First-principles data

Experimentally, SiC (R3m) has a volume of 10.36 Å³/atom (diffraction). With PBE, we obtain for SiC (space group P63/mmc, hexagonal) a volume of 8 A^3/atom.

With r²SCAN, we obtain for ordered Zr0.5Ti0.5N (space group P4/mmm, tetragonal) a volume of 11 A^3/atom.